First-principles data

We ran PBEsol on AgInTe2 (R-3m) (remark: without LO-TO splitting) and found that its highest phonon wavenumber at q = 0 (without LO–TO splitting) is 129 1/cm. In experiments on AgInTe2 (I-42d), the highest zone-centre phonon is 168 cm⁻¹ (far-infrared reflectivity). When orthorhombic TaHfV2N4 (No. 25) is calculated with PBEsol (remark: without LO-TO splitting), the highest phonon wavenumber at q = 0 (without LO–TO splitting) is 718 1/cm. We ran PET-OMAD-S (machine-learned potential) on tetragonal NbSi2C3 (No. 119) (remark: without LO-TO splitting) and found that its highest phonon wavenumber at q = 0 (without LO–TO splitting) is 789 1/cm. We ran PBEsol on full-Heusler MnCo2Al (remark: without LO-TO splitting) and found that its highest phonon wavenumber at q = 0 (without LO–TO splitting) is 360 1/cm.